At the GAM level, rhombohedral Cd₇S₅Se₂ [R3m, rhombohedral] shows an electron effective mass m* of 0.14 m_0.
According to PBEsol, trigonal CdZn₅S₄Te₂ [P3m1, trigonal] has a calculated band gap of 0.0 eV.
At the AFQMC level, orthorhombic ZnSiO₃ [Amm2, orthorhombic] shows an energy of cohesion of 5.307 eV per atom.
At the r²SCAN+rVV10+SOC level, monoclinic Mg₂SnPbS₂Se₂ [Cm, monoclinic] shows a hole conductivity effective mass (directional harmonic mean) of 0.491 m_0 and an enthalpy of mixing ΔH_mix from the C2/m end members MgPbSSe and MgSnSSe of 0.956 meV atom⁻¹.
According to rVV10, monoclinic PdSe₂ [P2₁/c, monoclinic] (+2% isotropic strain within the (001) plane) has a maximum distance from Pd to its first-shell neighbors of 2.541 angstrom and an out-of-plane strain normal to (001) of -2.042 %.
According to PBEsol, Cd2BeSeTe2 [P3m1] has an E_f of -0.4 eV per atom.
At the WC level, tetragonal Cs₂ScCl₅ [P4/mmm, tetragonal] (remark: doubtful) shows an electron effective mass m* of 2.36 m_0.
At the rVV10 level, monoclinic ordered GeS₀.₅Te₁.₅ [Cm, monoclinic] (in the Si₂STe₃ lattice) (remark: without LO-TO splitting) shows a top zone-centre optical mode of 348 cm^-1.
At the PBEsol level, trigonal CsKSbH [P3m1, trigonal] shows a volume of 35 A^3/atom.
At the HSE06 level, trigonal MoPtS₂Te₂ [P3m1, trigonal] (remark: doubtful: it includes the strain energy of another functional's geometry) shows an E_f of -0.4 eV per atom.
At the PET-MAD-S 1.6 (machine-learned potential) level, monoclinic Cd₂Hg₂ZnTe₅ [Cm, monoclinic] shows an E_f of -0.4 eV per atom.
According to PBEsol, BaLa2SnO6 [R3] (-3% uniaxial strain along [0001]) has an ε_s of 19.
At the r²SCAN+SOC level, orthorhombic MgLaScPt₂ [F222, orthorhombic] shows an electronic density of states near the Fermi level (within about 0.4 eV) of 0.678 states/eV per atom.
At the SevenNet-l3i5 (machine-learned potential) level, monoclinic Ru₂RhCo [P2/m, monoclinic] shows an E_f of 0.2 eV per atom.
According to PBEsol, hexagonal RbLiTe [P6̄m2, hexagonal] has an ε_s of 8.
At the MS-B86bl level, cubic NbMn₄In [F4̄3m, cubic] shows an electronic density of states near the Fermi level (within about 0.2 eV) of 0.967 states/eV per atom, an electron spin polarization in an energy window around E_F of 58.09 % and a maximum spin magnetic moment on a single atom of 1.220 Bohr magnetons.
According to HSE06, trigonal Hg₅MnSe₂Te₄ [P3m1, trigonal] (remark: not the ground state) has an electronic density of states near the Fermi level (within about 0.4 eV) of 0.051 states/eV per atom, an electron spin polarization in an energy window around E_F of 32.55 % and a maximum spin magnetic moment on a single atom of 4.640 Bohr magnetons.
At the PBEsol level, Nb4Au3 [P6/mmm] (remark: doubtful) shows an electronic density of states near the Fermi level (within about 0.2 eV) of 0.947 states/eV per atom.
At the r2SCAN level, tetragonal CaRhAl₅ [P4/mmm, tetragonal] shows an electronic density of states near the Fermi level (within about 0.2 eV) of 0.305 states/eV per atom.
At the r²SCAN+rVV10 level, monoclinic TlAlSSe [Pm, monoclinic] shows a calculated band gap of 0.3 eV.
According to PBEsol, Ga7P3As2Sb2 [R3m] has an incompressibility of 68 GPa.
According to GW (G0W0@r²SCAN), tetragonal LiAgGa₂S₄ [I4̄2m, tetragonal] has a calculated smallest valence-to-conduction band gap at the same k-point of 2.932 eV.
According to vdW-DF3-opt2, monoclinic Sr₂Ca₂SiGeO₈ [C2, monoclinic] has a volume of 14 A^3/atom.
At the PBEsol level, Fe8Ga [I4/mmm] shows a lowest optical phonon frequency at Γ (imaginary shown as negative) of 112.1 cm^-1.
As measured, BaSn2 (P-3m1) has a volume of 34.65 Å³/atom (293 K, diffraction). According to HSEsol+SOC, hexagonal BaSn₂ [P6₃/mmc, hexagonal] has a volume of 35 A^3/atom.
At the PBEsol level, orthorhombic Hf₂TiV₆Mn₃ [Immm, orthorhombic] shows an electronic density of states near the Fermi level (within about 0.4 eV) of 1.033 states/eV per atom, a G_VRH of 54.17 GPa, a Hill-averaged Young's modulus of 148.2 GPa, a max. Γ phonon freq. (computed cell) of 294.6 cm^-1, an enthalpy of mixing ΔH_mix from the Immm end members TiV₂Mn and HfV₂Mn of 4.036 meV atom⁻¹ and a Poisson's ratio ν_H in the Hill approximation of 0.368.
At the SG4 level, tetragonal Ni₂CuZn₅ [I4/mmm, tetragonal] shows an electronic density of states near the Fermi level (within about 0.2 eV) of 0.401 states/eV per atom.
According to SevenNet-0 (machine-learned potential), hexagonal ZrPtAl [P6₃/mmc, hexagonal] has an E_f of -1.0 eV per atom.
At the PBEsol level, tetragonal TlInSeCl₆ [I4̄, tetragonal] shows a calculated smallest valence-to-conduction band gap at the same k-point of 2.244 eV.
According to r2SCAN, tetragonal LiLa₂CuO₂S₂ [P4̄m2, tetragonal] (-1.6% isotropic strain within the (100) plane) has a volume of 17 A^3/atom.
According to rSCAN, Y2OsAgC [P4/mmm] has an electronic density of states near the Fermi level (within about 0.2 eV) of 0.414 states/eV per atom.
According to PBEsol, rhombohedral ordered Sn₀.₂₅Ge₀.₃₇₅Si₀.₃₇₅ [R3m, rhombohedral] has a volume of 24 A^3/atom.